Calculated properties

| compound | symmetry | system | method | calculated band gap [eV] | observed |
|---|---|---|---|---|---|
| Cu1 Y1 | P6₃/mmc | on the lattice of YPt | HSE06 hybrid DFT | 0.00 | unstrained Cu1 Y1 (B2 (CsCl type), Pm-3m): band gap 0 eV (a metal, no gap) |
| TeO3 | R-3c | -3% biaxial strain in the (11-20) plane | r²SCAN0+SOC | 4.46 | unstrained TeO3 (VF3-type rhombohedral (phase I, beta-TeO3), R-3c): band gap 3.25 eV (powder) |